DFT results

Compound; Space group; Case; Method; Cell volume per atom [Å³/atom]; experiment
SnGe2O6; #15; -; r2SCAN+rVV10; 13.1; -
Zn2GeSe4; #121; -; DFT (r2SCAN); 24.5; -
Y6CoBi2; Imm2; -; r2SCAN+rVV10; 27.8; -
WPt12; #204; -; DFT (r2SCAN); 15.8; -
LaMg8Al4; #139; -; DFT (r2SCAN); 21.5; -
Sr2GeTe2S2; #11; -; r2SCAN+rVV10; 28.7; -
K4CdAs2; #166; -; DFT (r2SCAN); 38.4; volume 38.42 Å³/atom (diffraction)
Gd2Os3Al; #194; -; DFT (r2SCAN); 18.3; -
Sr2Sn; #62; -; hybrid DFT (HSE06); 38.4; volume 37.94 Å³/atom (diffraction)
ScTaC; R-3m; -; DFT (r2SCAN); 15.3; -
Ba2Ag3In2; #63; -; DFT (r2SCAN); 28.9; -
MnFe3Al4; #123; ISPIN = 1; DFT (r2SCAN); 11.6; -
rhombohedral BiFeO3; -; -; hybrid DFT (HSE06); 12.6; volume 12.36 Å³/atom (296 K, diffraction)
Sc2Fe3Si; #194; -; DFT (r2SCAN); 14.5; -
Cd4ZnS5; #82; -; DFT (r2SCAN); 24.1; -
Sc5In2O2; #74; -; DFT (r2SCAN); 19.1; -
Cu2ZnSiSe4; #31; -; HSE06+D3; 20.5; -
PdAuTe4; #10; -; DFT (r2SCAN); 26.9; -
Ag2CuTiO4; #10; -; r2SCAN+U; 12.6; -
Ga7AlP8; #216; -; DFT (r2SCAN); 20.3; -
SrPd2Zn2; #139; -; DFT (r2SCAN); 19.7; -
AlThSbO6; #149; -; hybrid DFT (HSE06); 12.5; -
YbF2; #136; -; DFT (r2SCAN); 16.9; -
Ag2B2Te3Se; #5; -; DFT (r2SCAN); 22.8; -